Calculated properties

Crystal & Space group & System & Method & Remark & top zone-centre optical mode [cm-1] & experimental value \\
\hline
SiC & Amm2 & +3% biaxial strain in the (001) plane, other dimensions held & non-SCC DFTB (tight binding) & without LO-TO splitting & 880 & unstrained SiC (3-layer polytype, F-43m): highest zone-centre phonon = 795 cm⁻¹ (Raman) \\